First-principles data

Calculations on the (010) surface of orthorhombic Al2MgGeN4 (space group Pmn21, no. 31) with DD-RSH-CAM, as a correction to r2SCAN+rVV10 (remark: about 0.4 eV less on a face of like energy) yield an E_vac − E_CBM (DD-RSH-CAM) of 1.13 eV and an IP (DD-RSH-CAM, most stable surface) of 6.80 eV.
With PBEsol, we obtain for orthorhombic Si2Se (space group Cmcm, no. 63) a density ρ of 3.29 g/cc, a formation energy ΔE_cp relative to the most competing phases of 54 meV atom⁻¹ and an electronic DOS g(E_F) of 0.05 per eV per atom.
With r²SCAN, we obtain for triclinic K2GeSe3 (space group P-1, no. 2) a magnetic moment per atom of 0.0 μB/atom.
Calculations on the (101) surface of monoclinic Nb2TiZnO8 (space group P2, no. 3) with r²SCAN yield an E_surf of 1.4 J/m^2.
With r2SCAN+U, we obtain for zinc blende CoO a K_0 of 144 GPa. When CoO (Fm-3m) is measured, the bulk modulus is 180 GPa (in the paramagnetic phase).
Calculations on the (150) surface of orthorhombic GaZn3AgS5 (space group C2221, no. 20) with r²SCAN yield an E_vac − E_VBM of 5.9 eV.
With r²SCAN, we obtain for MgPd5Si (space group P4/mmm) a density ρ of 9.09 g/cc, a formation energy ΔE_cp relative to the most competing phases of -1 meV atom⁻¹, a cohesive energy per atom of 4.44 eV/atom and an electronic DOS g(E_F) of 0.31 per eV per atom.
Calculations on orthorhombic TaHf4Ca23O32 (space group Cmmm, no. 65) with r²SCAN yield a heat of formation of -3.3 eV/atom.
With r2SCAN+rVV10, we obtain for tetragonal Sc4SiSe3 (space group I4/mmm, no. 139) an elongation of the crystal's equilibrium form of 1.06, a Wulff shape flatness of 1, a mean surface energy of the equilibrium morphology of 0.81 J/m^2, an energy of formation of a 5 nm nanocrystal of -1.496 eV/atom, a sphericity Ψ of the equilibrium particle shape of 0.82 and an area fraction of {001} facets in the Wulff shape of 30.7 %.
With r2SCAN+rVV10, we obtain for the (110) surface of tetragonal BiNd2 (space group I4/mmm, no. 139) an E_surf of 1.0 J/m^2.
Calculations on cubic In3Mg (space group Pm-3m, no. 221) with r²SCAN yield a magnetic moment per atom of 0.0 μB/atom.
Calculations on Y13Co2 (space group C2/m) with r²SCAN yield a density ρ of 4.66 g/cc, a formation energy ΔE_cp relative to the most competing phases of 49 meV atom⁻¹, a cohesive energy per atom of 4.18 eV/atom and an electronic DOS g(E_F) of 0.91 per eV per atom.
With r²SCAN, we obtain for cubic AlPdSc2 (space group Fm-3m, no. 225) a cell volume per atom of 19 Å3/atom.
Calculations on Ba4YAu7F32 (space group P1) (no spin) with r²SCAN yield a heat of formation of -2.4 eV/atom.
With r2SCAN+rVV10, we obtain for the (110) surface of K2Sn2Se5 (space group C2/c) an E_vac − E_VBM of 5.2 eV.
Calculations on rhombohedral ZrHf2N2 (space group R-3m, no. 166) with r²SCAN yield a surface energy of the most stable facet and termination of 1.71 J/m^2 and a work function of the most stable termination of the lowest-energy surface of 3.30 eV.